Computed values

[MACE-MPA-0 (machine-learned potential)] zinc-blende CdS [F-43m]: longitudinal sound velocity vl (polycrystalline) = 3.926 km s⁻¹, vt (polycrystal) = 1.764 km s⁻¹, Debye temperature from elastic constants = 199.1 K [observed: CdS (P63mc): transverse speed of sound = 1.76 km/s; CdS (hexagonal, point group 6mm, P63mc): longitudinal speed of sound = 4500 m/s (single crystal, extensional mode); CdS (wurtzite, P63mc): Debye temperature = 215 K (calorimetric, low-temperature limit)]
[PBEsol] CaY2Te3Se [Pm]: longitudinal sound velocity vl (polycrystalline) = 3.694 km s⁻¹, vt (polycrystal) = 2.170 km s⁻¹, Debye temperature from elastic constants = 227.1 K
[GFN1-xTB (tight binding)] Al5InP3As3 [Cm]: longitudinal sound velocity vl (polycrystalline) = 5.420 km s⁻¹, vt (polycrystal) = 2.847 km s⁻¹, Debye temperature from elastic constants = 337.4 K
[PBE] zinc-blende SiGe: longitudinal sound velocity vl (polycrystalline) = 6.261 km s⁻¹, vt (polycrystal) = 3.823 km s⁻¹, Debye temperature from elastic constants = 447.9 K
[r2SCAN+D3(BJ)-ATM] In4AlGaN6 [Cm]: longitudinal sound velocity vl (polycrystalline) = 6.316 km s⁻¹, vt (polycrystal) = 3.342 km s⁻¹, Debye temperature from elastic constants = 464.0 K
[PBEsol] Cu4Br3Cl [P-43m]: longitudinal sound velocity vl (polycrystalline) = 3.697 km s⁻¹, vt (polycrystal) = 1.489 km s⁻¹, Debye temperature from elastic constants = 182.1 K
[MACE-MPA-0 (machine-learned potential)] In2AlGaAs3Sb [Pm]: longitudinal sound velocity vl (polycrystalline) = 4.127 km s⁻¹, vt (polycrystal) = 2.175 km s⁻¹, Debye temperature from elastic constants = 238.3 K
[EAM (force field)] Au [Fm-3m]: longitudinal sound velocity vl (polycrystalline) = 3.196 km s⁻¹, vt (polycrystal) = 1.283 km s⁻¹, Debye temperature from elastic constants = 165.4 K [observed: longitudinal speed of sound = 3.25 km/s (polycrystal), transverse speed of sound = 1.2 km/s (approximate), Debye temperature = 165 K (compiled low-temperature limit)]
[optB88-vdW] cubic calcium titanium trioxide [Pm-3m]: longitudinal sound velocity vl (polycrystalline) = 9.196 km s⁻¹, vt (polycrystal) = 5.287 km s⁻¹, Debye temperature from elastic constants = 772.4 K [observed: CaTiO3 (perovskite, Pnma): longitudinal speed of sound = 8.84 km/s (isotropic aggregate), transverse speed of sound = 5.07 km/s (isotropic aggregate), Debye temperature = 750 K (from elastic constants, from room-temperature mean sound velocity)]
[optB88-vdW] AlN [F-43m]: longitudinal sound velocity vl (polycrystalline) = 10.59 km s⁻¹, vt (polycrystal) = 6.221 km s⁻¹, Debye temperature from elastic constants = 930.0 K [observed: AlN (P63mc): longitudinal speed of sound = 10.92 km/s (single crystal, average of measured single-crystal elastic constants), transverse speed of sound = 6280 m/s (ceramic); AlN (hexagonal, P63mc): Debye temperature = 950 K (from elastic constants, from polycrystalline elastic constants)]
[PBEsol] L12 Fe3Ni [Pm-3m]: longitudinal sound velocity vl (polycrystalline) = 5.943 km s⁻¹, vt (polycrystal) = 3.391 km s⁻¹, Debye temperature from elastic constants = 512.2 K
[r2SCAN] cubic scandium(III) nitride: longitudinal sound velocity vl (polycrystalline) = 10.11 km s⁻¹, vt (polycrystal) = 6.274 km s⁻¹, Debye temperature from elastic constants = 915.7 K [observed: Debye temperature = 721 K]
[PBEsol] diamond cubic Si [Fd-3m]: longitudinal sound velocity vl (polycrystalline) = 8.691 km s⁻¹, vt (polycrystal) = 5.139 km s⁻¹, Debye temperature from elastic constants = 623.9 K [observed: longitudinal speed of sound = 8600 m/s, transverse speed of sound = 5.84 km/s (approximate, anisotropic), Debye temperature = 640 K (bulk value)]
[r2SCAN] Mg8SiGe3 [Pm-3m]: longitudinal sound velocity vl (polycrystalline) = 6.588 km s⁻¹, vt (polycrystal) = 4.184 km s⁻¹, Debye temperature from elastic constants = 493.5 K
[PBEsol] AlGaB2As4 [P-42m]: longitudinal sound velocity vl (polycrystalline) = 6.112 km s⁻¹, vt (polycrystal) = 3.625 km s⁻¹, Debye temperature from elastic constants = 456.6 K
[LDA] cubic gallium(III) antimonide: longitudinal sound velocity vl (polycrystalline) = 4.148 km s⁻¹, vt (polycrystal) = 2.382 km s⁻¹, Debye temperature from elastic constants = 260.1 K [observed: longitudinal speed of sound = 4.3 km/s, transverse speed of sound = 2.52 km/s, Debye temperature = 266 K]
[PET-MAD-S 1.6 (machine-learned potential)] Al4PSb2As [Cm]: longitudinal sound velocity vl (polycrystalline) = 5.347 km s⁻¹, vt (polycrystal) = 3.053 km s⁻¹, Debye temperature from elastic constants = 343.8 K
[PET-OMAD-S+D3(BJ) (machine-learned potential)] zinc-blende CuCl [F-43m]: longitudinal sound velocity vl (polycrystalline) = 4.148 km s⁻¹, vt (polycrystal) = 1.230 km s⁻¹, Debye temperature from elastic constants = 159.6 K [observed: longitudinal speed of sound = 3.512 km/s (zincblende, Hill average from single-crystal stiffnesses, ultrasonic pulse), transverse speed of sound = 1.456 km/s (zincblende, Hill average from single-crystal stiffnesses, ultrasonic pulse), Debye temperature = 179 K]
[PBEsol] Sn2GeN4 [P2_1/m]: longitudinal sound velocity vl (polycrystalline) = 5.772 km s⁻¹, vt (polycrystal) = 2.677 km s⁻¹, Debye temperature from elastic constants = 362.7 K
[PBEsol] Cd4S2TeSe [I-42m]: longitudinal sound velocity vl (polycrystalline) = 3.708 km s⁻¹, vt (polycrystal) = 1.698 km s⁻¹, Debye temperature from elastic constants = 188.0 K
[SevenNet-0 (machine-learned potential)] In3Al3Sb2PAs3 [P31m]: longitudinal sound velocity vl (polycrystalline) = 4.154 km s⁻¹, vt (polycrystal) = 2.059 km s⁻¹, Debye temperature from elastic constants = 226.5 K
[SevenNet-0 (machine-learned potential)] galena (PbS) [Fm-3m]: longitudinal sound velocity vl (polycrystalline) = 3.304 km s⁻¹, vt (polycrystal) = 1.764 km s⁻¹, Debye temperature from elastic constants = 195.2 K [observed: longitudinal speed of sound = 3.649 km/s (295 K, Voigt-Reuss-Hill average of measured elastic constants), transverse speed of sound = 1900 m/s (300 K, ultrasonic pulse-echo), Debye temperature = 229 K (rock salt, 300 K)]
[r2SCAN] cubic strontium titanium trioxide: longitudinal sound velocity vl (polycrystalline) = 8.307 km s⁻¹, vt (polycrystal) = 4.893 km s⁻¹, Debye temperature from elastic constants = 706.6 K [observed: longitudinal speed of sound = 8.03 km/s (perovskite, isotropic aggregate), transverse speed of sound = 4.778 km/s (perovskite, 298 K, Hill average of single-crystal elastic constants, ultrasonic pulse), Debye temperature = 689.6 K (perovskite, cubic, 298 K, from elastic constants, Hill average of single-crystal constants, ultrasonic pulse)]
[PBE] Zr4O4Te3S [R3]: longitudinal sound velocity vl (polycrystalline) = 5.016 km s⁻¹, vt (polycrystal) = 2.439 km s⁻¹, Debye temperature from elastic constants = 310.7 K